Ta5VPdAu in Pm (2 + 2 superlattice) was studied in PET-OMat-S (machine-learned potential), where its volume equals 17 Å3/atom. Within r2SCAN meta-GGA, CaO is found to have a volume of 14 Å3/atom. As measured, CaO (Fm-3m) has a volume of 13.97 Å³/atom (293 K, diffraction). La2Lu2Si2O in I4/mmm was studied in DFT (PBEsol), where its volume equals 22 Å3/atom. Fe4Co2SiGe in Pmn21, orthorhombic ((2,2) superlattice) was studied in DFT (PBEsol), where its volume equals 11 Å3/atom. Zr2Sn2S4Se3Te in P3m1, trigonal ((2,2) superlattice) was studied in r²SCAN+D3(BJ), where its volume equals 25 Å3/atom. Within PET-OMat-S+D3(BJ) (machine-learned potential), full-Heusler Fe2TiGe is found to have a volume of 12 Å3/atom. Within r2SCAN meta-GGA, MnCoSi in P63/mmc, hexagonal (remark: doubtful) is found to have a volume of 12 Å3/atom. Experiment gives MnCoSi (Pnma) a volume of 12.27 Å³/atom (diffraction). Within SevenNet-l3i5 (machine-learned potential), CaYPd4Si2P2 in P4mm, tetragonal ((1,1) superlattice) is found to have a volume of 17 Å3/atom. Ti2Ta2NbWCo2 in P-4m2, tetragonal ((2,2) superlattice) was studied in r²SCAN+rVV10, where its volume equals 15 Å3/atom. Within r2SCAN meta-GGA, Zr3Ta3Al2 in R32, rhombohedral is found to have a volume of 19 Å3/atom. BaPtGaSnGe in Aem2, orthorhombic ((1,1) superlattice) was studied in MACE-MPA-0 (machine-learned potential), where its volume equals 24 Å3/atom. Within DFT (PBEsol), Ir3Co in I4/mmm, tetragonal is found to have a volume of 13 Å3/atom. chalcopyrite CuAlSe2 in I-42d was studied in r2SCAN meta-GGA, where its volume equals 22 Å3/atom. Experiment gives CuAlSe2 (I-42d) a volume of 21.54 Å³/atom (diffraction). Within DFT (PBEsol), Ba2Ca2Mg3Cd in Cmm2 (2 + 2 superlattice) is found to have a volume of 33 Å3/atom. GeC in Cmmm, orthorhombic was studied in DFT (PBEsol), where its volume equals 16 Å3/atom. Within vdW-DF-C09, zincblende SiGe is found to have a volume of 22 Å3/atom.